Calculated properties

formula  symmetry  system  theory  remark  result  measured
EuMgIn₁₁Al₃F₂₄  Cmmm  -  HSEsol  -  heat of formation -2.55 eV/atom  -
RbLi₁₁TaSb₃S₁₆  P2₁  -  r2SCAN+rVV10  -  flatness of the Wulff construction 2.83; surface area fraction of the dominant form on the equilibrium crystal shape 50 %; mean surface energy of the equilibrium morphology 0.28 J m⁻²; formation energy at a particle size of 5 nm -1.001 eV/atom  -
Hf2SiN4  Fd-3m  -  PBEsol  -  calculated density 9.15 g/cm³; formation energy ΔEcp relative to the most competing phases 235 meV atom⁻¹; density of states at the Fermi level 0.19 per eV per atom  -
Rb2GdScO4  P2/m  -  r2SCAN+rVV10  -  largest atom-resolved magnetic moment 6.85 μ_B; magnetisation μ0M 0.00 T; E(lowest non-FM order) − E(FM) -1.9 meV per magnetic atom  -
Al₂Ge₃Se₂  R3̄m  -  r2SCAN+rVV10  -  calculated density 4.25 g/cm³; formation energy ΔEcp relative to the most competing phases 15 meV atom⁻¹; energy of cohesion 4.07 eV/atom  -
Cs8ThPt6  R-3  -  r2SCAN+rVV10  -  B0 20 GPa  -
KTiON  Pca21  -  r2SCANh  -  calculated band gap Eg 3.65 eV  -
MgSc8In22TcS48  P1  -  r²SCAN  the magnetic order is undecided  largest atom-resolved magnetic moment 1.93 μ_B; magnetisation μ0M 0.02 T; E(lowest non-FM order) − E(FM) 0.0 meV per magnetic atom  -
BaRh2B2  Fddd  -  r²SCAN  -  calculated density 7.57 g/cm³; formation energy ΔEcp relative to the most competing phases 46 meV atom⁻¹; energy of cohesion 5.57 eV/atom; density of states at the Fermi level 0.24 per eV per atom  -
NaAgZnGeO4  I-4  -  r²SCAN  -  shear modulus μ 25 GPa; Young's modulus (Y) 68 GPa  -
Ir₂SbAsS₂  R3  -  r2SCAN+rVV10  -  calculated density 10.27 g/cm³; formation energy ΔEcp relative to the most competing phases 31 meV atom⁻¹; energy of cohesion 5.13 eV/atom  -
Li₉Co₈Al₁₉  P3̄1m  compare: mixture  LDA  -  calculated LDA band gap 0.00 eV  -
Ba₂HfSnO₆  P4/mmm  -  r²SCAN  -  volume 14.3 Å3/atom  -
AsP3  P21/m  -  r2SCAN+rVV10  -  calculated band gap Eg 0.11 eV  -
CeBiHf6Si8O32  Cm  -  r²SCAN  -  volume 11.2 Å3/atom  -
InSnI₄  P1  -  r²SCAN  -  heat of formation -0.54 eV/atom  -
BaNd₂Ir₂H₁₂Te(201̄) surface  C2/m  -  r²SCAN  -  surface energy σ 0.36 J m⁻²  -
La₃Rh₃Si₂  Pnma  -  r²SCAN  -  heat of formation -0.99 eV/atom  -
Hf2GeC  P63/mmc  (10-10) surface  r²SCAN  -  electron work function 3.81 eV  -
Ba₂Ge₂BN  P2₁/m  -  r2SCAN+rVV10  -  total magnetic moment per atom 0.00 μ_B/atom  -
Sr3MgGe5O14  P321  -  r²SCAN  -  shear modulus μ 46 GPa; Young's modulus (Y) 119 GPa  -
rhombohedral lanthanum oxide fluoride  R3̄m  -  HSE06  -  volume 15.9 Å3/atom  volume 15.96 Å³/atom (diffraction)
Hg2CdBe3Te6  C2  -  r2SCAN+rVV10  -  heat of formation -0.36 eV/atom  -
Sb4Te  R-3m  -  r2SCAN+D4  -  calculated density 6.55 g/cm³; formation energy ΔEcp relative to the most competing phases 24 meV atom⁻¹; density of states at the Fermi level 0.40 per eV per atom  -
CaRe₉Ru₅₀  P6̄2m  -  r²SCAN  -  calculated density 13.59 g/cm³; formation energy ΔEcp relative to the most competing phases 49 meV atom⁻¹; energy of cohesion 6.42 eV/atom; density of states at the Fermi level 0.64 per eV per atom  -
MgSbF₅  P4/n  -  r²SCAN  -  calculated band gap Eg 5.66 eV  -
perovskite Mn₂FeSbO₆  -  -  r2SCAN+U  -  largest atom-resolved magnetic moment 4.20 μ_B; magnetisation μ0M 0.00 T; E(lowest non-FM order) − E(FM) -39 meV per magnetic atom  Mn2FeSbO6 (ilmenite-type, Fe/Sb disordered, R-3): saturation moment per atom 0.435 μB (ceramic, 10 K, SQUID magnetometry)
ordered Na₀.₅Li₀.₅ScTe₂  R3̄m  -  HSE06  -  calculated band gap Eg 1.30 eV  -
RaNbO₃(101̄0) surface  P6₃/mmc  -  r2SCAN+rVV10  -  ionization potential 1.45 eV  -
Nb₃Bi₂N  I4/mmm  -  r²SCAN  -  shear modulus μ 28 GPa; Young's modulus (Y) 71 GPa  -
RuIrCu₂  P3̄m1  -  r²SCAN  -  calculated band gap Eg 0.00 eV  -
Na₄MgIn₂GeSe₂S₆  P2/m  -  r2SCANh  -  total magnetic moment per atom 0.00 μ_B/atom  -